r2SCAN meta-GGA predicts that orthorhombic Ag2SnTe2S (space group Cmc2_1) has a calculated density of 5.70 g/cm3, an E_hull (compound itself excluded from the hull) of 40 meV/atom and a cohesive energy (E_coh) of 2.93 eV/atom.
Measurements on CaV2O6 (C2/m) find a static permittivity of 10.2 (powder, microwave dielectric measurement). r2SCAN meta-GGA gives CaV2O6 (space group C2/m) a static εr of 11.3.
Experiment gives InS (Pnnm) a volume of 23.29 Å³/atom (diffraction). HSE06+D3 gives hexagonal InS (indium sulfide) (space group P6_3/mmc) a mean atomic volume of 25.4 Å^3/atom.
linear response in r2SCAN gives BaZnIn (space group Pnma) (spin-orbit: if heavy) a dimensionless e-ph coupling constant of 0.80.
r2SCAN meta-GGA predicts that the (10-14) surface of Hf5N4 (space group R-3m) has a surface energy of 2.10 J m-2.
r2SCAN meta-GGA gives a (210) slab of cubic CuCr2Te4 (copper chromium telluride) (space group Fd-3m) a surface energy of 0.63 J m-2.
r2SCAN meta-GGA predicts that tetragonal Sc3InS6 (scandium indium sulfide) (space group I4_1/amd) (temperature: 300) has a κL,c(300 K) from DFT (r2SCAN) + phonon BTE of 5.87 W/m-K.
Experimentally, Ga2O3 (C2/m) has a refractive index of 1.89 (β). an independent-particle absorption spectrum (r2SCAN, shifted to HSE06's gap) gives beta-Ga2O3 a calculated optical absorption edge minus bandgap of 0.08 eV, a birefringence at 589 nm of 0.022 and a refractive index at 589 nm of 1.89.
r2SCAN meta-GGA gives orthorhombic Ba-Rh-Sn compound BaRhSn4(201) (space group Pmma) a work function φ of 3.83 eV.
When Li2SiO3 (Cmc21) is measured, the refractive index is 1.584 (at 589 nm, least principal value). HSE06, of the electrons alone, at long wavelengths predicts that orthorhombic Li2SiO3 (space group Cmc2_1) has an optical anisotropy Δn of 0.022 and a refractive index n of 1.584.
Slack's formula on r2SCAN+U's elastic constants gives Cr2O(PO4) (space group Pnma) a Slack-model lattice thermal conductivity κL at 300 K of 5.9 W/m-K.
r2SCAN meta-GGA gives the (111) surface of Ba2YPaO6 (space group Fm-3m) (remark: perhaps lowered by a distortion) a surface energy of 1.33 J m-2.
r2SCAN+rVV10 gives tetragonal Rb-Hg-In compound RbHg2In4(301) (space group I4/mmm) a work function φ of 3.38 eV.
r2SCAN meta-GGA predicts that calcite-type TiBO3 (space group R-3c) has a rigidity modulus of 78 GPa and a Young's modulus of 205 GPa.
r2SCAN+rVV10 predicts that trigonal BaMg2Sb2 (barium magnesium antimonide) (space group P-3m1) has a ΔHf of -0.96 eV/atom.
derived from AMSET without the carriers' screening of phonons (r2SCAN's bands fitted to HSE06's, with spin-orbit coupling), and from the phonons' Boltzmann equation (r2SCAN) gives kesterite Ag2ZnGeS4 (space group I-4) a ZT_max (n-type, T = 600 K, κph scaled from 300 K) of 0.511.